Computed values

crystal & space group & system & functional & remark & result & experiment \\
\hline
Cu$_{2}$PdH$_{2}$ & I4/mmm & on the lattice of Li2PdH2 & PBEsol & - & mean distance to the closest neighbouring atom 1.721 Å; mean Cu-site bond distance (CN = 5) 2.074 Å & - \\
GaAlAsSb & R3m & - & PBE & - & Debye characteristic temperature from elastic data 300.7 K & - \\
PbMg$_{2}$SeTe$_{2}$ & Imm2 & +1% uniaxial strain along [010] & SCAN & - & energy difference ΔE with respect to the unstrained lattice 0.221 meV atom⁻¹; longitudinal stress in uniaxial tension (+) or compression (−) 0.204 GPa & - \\
Ga$_{2}$BP$_{3}$ & Imm2 & - & PBEsol & - & min. optical phonon freq. at Γ (imag. as negative) 102.6 cm^-1 & - \\
Hf$_{2}$S$_{2}$SeTe & P3m1 & - & optB88-vdW & - & atomic volume 24.9 Å3/atom & - \\
SiGe$_{3}$ & P-4m2 & - & HSE06 & - & calculated lowest direct bandgap 1.259 eV & - \\
MnBi$_{2}$Se$_{4}$ & - & 2D sheet & LDA+U & - & CBM depth below vacuum 4.83 eV & - \\
YN (yttrium mononitride) & P-6m2 & - & PBEsol & - & ΔH$_{f}$ -1.41 eV per atom & YN (fcc, Fm-3m): formation enthalpy = -71.5 kcal/mol (298 K) \\
NaMnBi & P4/nmm & +0.75% biaxial strain in the (110) plane & PBE & - & electron effective mass 1.23 mₑ & - \\
Sc3Ga2AlN6 & C2/m & - & PET-MAD-S 1.6 (machine-learned potential) & - & bulk modulus B 212 GPa & - \\
β-tin elemental silicon & I4$_{1}$/amd & - & PBEsol & - & atomic volume 15.0 Å3/atom & Si (Fd-3m): volume = 20.02 Å³/atom (diffraction) \\
Pb2Bi2Se5 & P-3m1 & - & rev-vdW-DF2 & - & atomic volume 29.1 Å3/atom & - \\
Ta$_{2}$GaC MAX phase & P6$_{3}$/mmc & - & PET-OMAD-S (machine-learned potential) & - & atomic volume 14.0 Å3/atom & - \\
hexagonal cadmium(II) telluride & - & -2% biaxial strain in the (11-20) plane & PBEsol & - & energy difference ΔE with respect to the unstrained lattice 5.464 meV atom⁻¹; average in-plane stress (tensile positive) -1.146 GPa & - \\
WReS$_{2}$Se$_{2}$ & P-6m2 & - & rev-vdW-DF2 & - & ΔH$_{f}$ -0.46 eV per atom & - \\
Ge$_{5}$SiN$_{8}$ & R-3m & - & PBEsol & without LO-TO splitting & maximum zone-center phonon frequency (no LO-TO splitting) 849 cm^-1 & - \\